compound; symmetry; observed; functional; remark; longitudinal sound velocity v_l (polycrystalline) [km/s]; transverse elastic wave velocity in the polycrystal [km/s]; elastic-constant Debye temperature T_D [K]
FeAlSn; I4mm; -; DFT (r2SCAN); -; 5.327; 2.889; 385.4
SrIn; Pm3̄m; -; DFT (r2SCAN); -; 3.353; 1.970; 201.8
GdZnSi; P6̄m2; -; DFT (r2SCAN); -; 5.126; 3.165; 382.7
Ca₈Pt; Fm3̄m; -; DFT (PBEsol); -; 3.711; 2.051; 203.2
Co₇Au; Fm3̄m; -; SevenNet-0 (machine-learned potential); doubtful: the cell is unstable against strain in DFT; 4.965; 2.317; 339.4
CoAg₂Cu₂; I4/mmm; -; DFT (r2SCAN); -; 4.366; 2.051; 286.4
Ti7Ni; Im-3m; -; PET-OMat-S (machine-learned potential); -; 4.806; 1.235; 166.2
W₄NiGaS₈; F4̄3m; -; DFT (r2SCAN); -; 5.085; 2.392; 310.2
Rb2MgCdF6; Fm-3m; -; SevenNet-l3i5+D3(BJ) (machine-learned potential); -; 4.919; 2.695; 358.5
La₃Cu₄Al₄; I4̄3m; -; SevenNet-l3i5 (machine-learned potential); -; 4.207; 1.980; 241.9
Mg₆Si₂NF; Fm3̄m; -; DFT (PBEsol); -; 7.339; 4.345; 574.3
Ti3Ir; P4/mmm; Ti3Ir (Pm-3n): Debye temperature 239 K (polycrystal, calorimetric, T³ term of the low-temperature heat capacity); hybrid DFT (HSE06); -; 5.610; 2.920; 391.4